Na2UW2O10 (P-1): calculated and measured properties

### Volume
| source | value | notes |
|---|---|---|
| DFT-r2SCAN | 13.61 Å³/atom | calculated |
| expt. | 13.53 Å³/atom | diffraction |